Computed values

WC gives Co [Fm-3m, no. 225] a magnetization M of 1.61 μ_B/atom. As measured, Co (Fm-3m) has a saturation moment per atom of 1.7 μB (fcc, approximate value).
PBEsol gives CoGeRuSi (100) [P21, no. 4] (film thickness 13.9 Å) a magnetization M of 0.07 μ_B/atom.
BLYP gives AuCu2Ti [P4/mmm, no. 123] a magnetization M of 0.13 μ_B/atom.
PBE predicts that the (111) surface of L12 PtNi3 [Pm-3m] (6.2 Å film) has a magnetization M of 0.64 μ_B/atom.
PBE gives the (11-20) surface of CuCrS2 [R3m] (5.3 Å film) a magnetization M of 0.75 μ_B/atom.
revPBE gives CrNaSe2 [R-3m, no. 166] a magnetization M of 0.75 μ_B/atom. As measured, it has a saturation moment per atom of 0.75 μB (single crystal, in a saturating field, 2 K, SQUID magnetometry).
PBE predicts that Ge4MnNb [C2/m, no. 12] has a magnetization M of 0.25 μ_B/atom.
PBE gives Al3CoCuRu [Amm2, no. 38] a magnetization M of 0.07 μ_B/atom.
LDA predicts that MoRu [Pm-3m, no. 221] has a magnetization M of 0.00 μ_B/atom.
r2SCAN predicts that Au3Cr (111) [Pm-3m, no. 221] (film thickness 4.7 Å) has a magnetization M of 1.14 μ_B/atom.
LDA gives MnSb2Si (11-20) [P3m1, no. 156] (film thickness 4.0 Å) a magnetization M of 1.24 μ_B/atom.
PBEsol gives a (100)-oriented film of Ag2NiSn (thickness ≈ 9 Å, indices referred to the ordered cell, Co substituted for the outermost Ni) a magnetization M of 0.15 μ_B/atom.
PBEsol gives InO3V (001) [Pnma, no. 62] (film thickness 10.4 Å) a magnetization M of 0.30 μ_B/atom.
PBE gives B2 CoFe (110) (film thickness 8.0 Å) a magnetization M of 2.27 μ_B/atom.
RPBE gives NiPd (11-20) [P-6m2, no. 187] (film thickness 8.1 Å) a magnetization M of 0.56 μ_B/atom.
r2SCAN predicts that Au2Ti (001) [I4/mmm, no. 139] (film thickness 12.7 Å) has a magnetization M of 0.31 μ_B/atom.
PBEsol predicts that a (100)-oriented film of AlMnY (thickness ≈ 10 Å, indices referred to the ordered cell, Ga substituted for the outermost Al) has a magnetization M of 0.84 μ_B/atom.
rev-vdW-DF2 predicts that GeMn2Ru [F-43m, no. 216] (remark: doubtful) has a magnetization M of 0.51 μ_B/atom.
PW91 predicts that the (100) surface of VSnO4 [Cmmm] (6.5 Å film) has a magnetization M of 0.17 μ_B/atom.
r2SCAN predicts that CoLi2O4Ti (010) [C2/m, no. 12] (film thickness 5.9 Å) has a magnetization M of 0.38 μ_B/atom.
PBE gives CrMoN6Ti4 [C2/m, no. 12] a magnetization M of 0.18 μ_B/atom.
LDA (VWN)+U predicts that ClINi [R3m, no. 160] has a magnetization M of 0.67 μ_B/atom.
optB86b-vdW+U gives F12K4Mg3Ni [Im-3m, no. 229] a magnetization M of 0.10 μ_B/atom.
PW91 predicts that FeNi (11-20) [R-3m, no. 166] (film thickness 8.8 Å) has a magnetization M of 1.69 μ_B/atom.